Calculated properties

Task: estimate the DFT-PBEsol result for Mg4 O8 Si1 W1 in P3m1, #156.
Answer: atomic volume 11 A^3/atom

Q: What does optB88-vdW give for CrO3 in Ama2 (+1% uniaxial strain along [100]) (remark: doubtful)?
A: The electron effective mass is 7.18 m_0.

Task: estimate the PBE+D3(BJ) result for Ge3 S4 Se2 in P3̄m1, #164.
Answer: ΔE_f -0.3 eV per atom

Task: estimate the rev-vdW-DF2 result for a sheet of PtSSe (-0.8% biaxial strain in its plane) (remark: doubtful).
Answer: valence band maximum below the vacuum level 5.7 eV

Q: What does DFT-PBE give for ordered Cd₀.₂₅Zn₀.₇₅S in P3m1, #156 (+1.6% uniaxial deformation along [0001])?
A: The average lateral strain is -0.419 %.

Task: estimate the DFT-PBEsol result for Co3 Ni1 Si8 in Cmmm, #65 (-3% equibiaxial strain in (001)).
Answer: atomic volume 12 A^3/atom

Q: What does GFN1-xTB (tight binding) give for ordered Sn₀.₅Ge₀.₅ in P6₃mc, #186?
A: The atomic volume is 28 A^3/atom.

Task: estimate the PET-OMat-S (machine-learned potential) result for Al1 Cu1 in P6̄m2, #187 (remark: without LO-TO splitting).
Answer: ω_max(Γ) 305 cm^-1

Q: What does DFT (LDA) give for Ba1 Bi1 Cd1 F1 in P4/nmm, #129 (ε = +2% along [001], all other strain components zero) (remark: doubtful: the gap is so narrow that the bands may be crossed or inverted)?
A: The calculated bandgap energy is 0.1 eV.

Q: What does DFT-PBEsol give for As1 La2 N1 in P3m1, #156?
A: The calculated direct band gap is 1.177 eV.

Task: estimate the DFT-PBE result for ordered Zr₀.₆Ti₀.₄O₂ in I4/mmm, #139 (under 1.5 GPa).
Answer: cell parameter a 3.537 Å, c-axis lattice parameter 25.03 Å, ρ_calc 5.612 g/cm3, average nearest-neighbour interatomic distance 2.154 Å, shortest Zr nearest-neighbour distance 2.186 Å and d_max from Zr to its first coordination shell 2.189 Å

Q: What does DFT-PBE give for BiPd in Cmc21?
A: The ΔE_f is -0.3 eV per atom.

Q: What does DFT-PBEsol give for rutile IrO₂?
A: The atomic volume is 11 A^3/atom.
Experiment gives IrO2 (P42/mnm) a volume of 10.68 Å³/atom (diffraction).

Task: estimate the MACE-MPA-0 (machine-learned potential) result for CdZn4S4Se in R3m (-3.6% uniaxial strain along [11-20], other dimensions held).
Answer: E(ε) − E(0) 9.090 meV/atom and tension-positive uniaxial stress -3.787 GPa

Task: estimate the DFT-PBEsol result for O8 Ti3 V1 in C2/m, #12 (-1.5% equibiaxial strain in (100)).
Answer: d_max from Ti to its first coordination shell 1.984 Å and out-of-plane strain ε_⊥ for the (100) orientation 1.881 %

Q: What does PBE+D3(BJ) give for S2 Ti1 in P3̄m1, #164 (-3% equibiaxial strain in (0001))?
A: The lowest optical phonon frequency at Γ (imaginary shown as negative) is 191.5 cm^-1.

Task: estimate the DFT-PBEsol result for ordered AlP₀.₂₅As₀.₇₅ in R3m, #160 (-1.5% equibiaxial strain in (0001)).
Answer: out-of-plane strain ε_⊥ for the (0001) orientation 0.864 %

Task: estimate the DFT-r2SCAN result for ordered PbHf₀.₅Ti₀.₅O₃ in Pmm2, #25 (remark: doubtful).
Answer: electron effective mass 1.21 m_0

Q: What does DFT-PBE give for Al1 B3 P4 in P6̄m2, #187 (remark: doubtful: it includes the strain energy of another functional's geometry)?
A: The ΔE_f is 0.4 eV per atom.

Task: estimate the MEAM (force field) result for Co7 Cu1 in C2/m, #12.
Answer: bulk modulus K 184 GPa

Task: estimate the DFT (LDA) result for Ni1 Si1 in Pmmn, #59.
Answer: electronic density of states near the Fermi level (within about 0.2 eV) 0.262 states/eV per atom and mean Fermi velocity ⟨v_F⟩ 5.871 10⁵ m/s

Task: estimate the DFT-r2SCAN result for Pb4 Se7 Sn3 in R3m, #160 (remark: doubtful: it includes the strain energy of another functional's geometry).
Answer: ΔE_f -0.6 eV per atom

Q: What does DFT-PBE give for ordered GeS₀.₈Se₀.₂ in I4/mmm, #139?
A: The atomic volume is 21 A^3/atom.

Task: estimate the PET-MAD-S 1.6 (machine-learned potential) result for Ge3 N8 Zr3 in R3, #146 (+1% equibiaxial strain in (0001)).
Answer: atomic volume 13 A^3/atom

Q: What does DFT-r2SCAN give for Cl6 Cs2 Ta1 in Fm3̄m, #225?
A: The atomic volume is 31 A^3/atom.
Measurements on Cl6 Cs2 Ta1 (Fm-3m) find a volume of 30.10 Å³/atom (200 K, diffraction).

Task: estimate the PET-OMAD-S+D3(BJ) (machine-learned potential) result for As2 In3 N1 in Imm2, #44 (+1% equibiaxial strain in (001)).
Answer: atomic volume 23 A^3/atom

Q: What does rev-vdW-DF2 give for ordered W₀.₂₅Mo₀.₇₅S₂ in Pmm2, #25?
A: The hole eff. mass (directional harmonic avg.) is 0.745 m_0.

Task: estimate the PBE+U result for Na2Co2SeO6 in C2/m.
Answer: maximum atom-resolved spin moment 2.690 μ_B

Q: What does DFT (LDA) give for GeO2 in Fm-3m (at 6 GPa) (remark: doubtful: the gap is so narrow that the bands may be crossed or inverted)?
A: The calculated direct band gap is 1.506 eV.
Experiment gives GeO2 (rutile, P42/mnm) at ambient pressure a band gap of 4.6 eV (single crystal, spectroscopic ellipsometry).

Q: What does PBE+D3(BJ) give for Br1 F3 in Cmc2₁, #36 ((001) plane strained biaxially by +1%, remaining dimensions unchanged)?
A: The electron effective mass is 1.52 m_0.

Q: What does BLYP+D3 give for orthorhombic MgGeN₂ in Pna2₁, #33?
A: The atomic volume is 12 A^3/atom.

Q: What does WC give for hexagonal Gd₂O₃?
A: The maximum atom-resolved spin moment is 6.882 μ_B.